{"formula": "LaAlO3", "sg": "Imma", "xc": "DFT-r2SCAN", "remark": "doubtful: it includes the strain energy of another functional's geometry", "energy relative to the R-3c structure [meV/atom]": -0.03}
{"formula": "MgS", "sg": "P3m1", "case": "(0001) in-plane biaxial strain of +2%", "xc": "DFT-PBE", "volume [Å³/atom]": 23.7, "experimental value": "unstrained MgS (Fm-3m): volume = 17.61 Å³/atom (diffraction)"}
{"formula": "Si7C4Ge3", "sg": "Cm", "xc": "DFT-PBE", "energy of formation [eV/atom]": 0.20}
{"formula": "Cd2HgZn3Se6", "sg": "P3m1", "xc": "Stillinger-Weber (force field)", "volume [Å³/atom]": 25.1}
{"formula": "ZrSeTe", "sg": "P3m1", "xc": "optB88-vdW", "density of states within about 0.2 eV of the Fermi level [states/eV per atom]": 0.169, "mean Fermi velocity [10⁵ m/s]": 3.441}
{"formula": "TiC", "sg": "P63/mmc", "xc": "MACE-MPA-0 (machine-learned potential)", "elastic constant C44 [GPa]": 146.1}
{"formula": "WV2ReS8", "sg": "P-6m2", "xc": "PBE+D3(BJ)", "remark": "doubtful", "net moment [μB/atom]": 0.12}
{"formula": "WC-type MoP", "xc": "DFT-PBEsol", "elastic constant C13 [GPa]": 166.6, "elastic constant C33 [GPa]": 512.6, "elastic constant C44 [GPa]": 183.8}